First-principles data

1. Zr₃Au₆Fe₂Co in C2/m, No. 12: HSE06 hybrid DFT lowest ω_opt(Γ) (< 0 if imaginary) 50.64 cm-1
2. Hf₃SnO₈ in I4̄2m, No. 121: PET-OMat-S (machine-learned potential) atomic volume 11.4 Å³/atom
3. SnSi₆C in P3m1, No. 156: GFN1-xTB (tight binding) atomic volume 19.7 Å³/atom
4. ordered Cd₀.₅Hg₀.₅O in P6₃/mmc, No. 194: HSE06 hybrid DFT ΔHf -0.70 eV atom⁻¹
5. TmBi₂O₄I in P4/mmm, No. 123: DFT (PBEsol) lattice constant a 3.872 Å, unit-cell parameter c 9.511 Å, crystallographic density Dx 9.056 g/cm³, avg. NN distance rNN 2.416 Å; vs experimental value: a = 3.883, c = 9.554 Å (diffraction)
6. K₂SnHfTe₃Se in Pm, No. 6: SevenNet-l3i5 (machine-learned potential) arithmetic mean of the Voigt and Reuss shear moduli 11.93 GPa, Young's modulus E in the Hill approximation 30.34 GPa, highest Γ-point phonon frequency of the simulation cell 142.1 cm-1, enthalpy of mixing ΔH_mix from the P2/m end members K₂SnHfSe₄ and K₂SnHfTe₄ 0.959 meV/atom, VRH Poisson's ratio 0.272, aggregate compressional wave velocity VP 2.716 km s⁻¹
7. ordered In₀.₅Al₀.₅N in P3m1, No. 156, ε_[11̄00] = +0.8%, uniaxial: DFT (PBEsol) atomic volume 13.0 Å³/atom
8. HfSc₃Co₂ in Fmm2, No. 42: SevenNet-0 (machine-learned potential) ΔHf -0.29 eV atom⁻¹
9. MgY₄Se₇ in Cm, No. 8: MACE-MPA-0 (machine-learned potential) ΔHf -1.77 eV atom⁻¹
10. ordered Ga₀.₅Al₁.₅NP in P3m1, No. 156: PET-OMat-S (machine-learned potential) single-crystal elastic constant C44 46.46 GPa, VRH Poisson's ratio 0.287, calculated Vickers hardness (empirical relation) 7.838 GPa, aggregate compressional wave velocity VP 7.371 km s⁻¹, transverse elastic wave velocity in the polycrystal 4.031 km s⁻¹, θD from elastic constants 535.2 K
11. ZnSnBr₆ in R3̄, No. 148: DFT (PBEsol) hole effective mass (harmonic mean over directions) 0.501 m₀, arithmetic mean of the Voigt and Reuss shear moduli 14.16 GPa, Young's modulus E in the Hill approximation 35.77 GPa, single-crystal elastic constant C11 37.49 GPa, single-crystal elastic constant C12 11.40 GPa
12. LuTaO₄ (lutetium orthotantalate) in P2/c, No. 13, ε_[010] = +1.6%, uniaxial: HSE06+BSE (remark: doubtful) ground-state direct-exciton binding energy 1.073 eV, lowest bright exciton energy 5.192 eV, RI at 589 nm (incl. excitons) 2.178
13. PtCdAgZn in P4mm, No. 99, lattice fixed to that of PtAuAgZn: AM05 density of states within about 0.2 eV of the Fermi energy 0.296 states/eV per atom
14. NbIr in P2/m, No. 10: r2SCAN meta-GGA (remark: without LO-TO splitting) top zone-centre optical mode 205 cm-1
15. BaPtF₆ (barium hexafluoroplatinate(IV)) in R3̄m, No. 166: r2SCAN meta-GGA crystallographic density Dx 6.304 g/cm³, avg. NN distance rNN 2.051 Å, lattice constant a 7.489 Å, unit-cell parameter c 7.263 Å, average distance from the Pt site to its 6 nearest neighbors 1.943 Å
16. Be5STe4 in Imm2: HSE06 hybrid DFT theoretical VBM–CBM gap 2.36 eV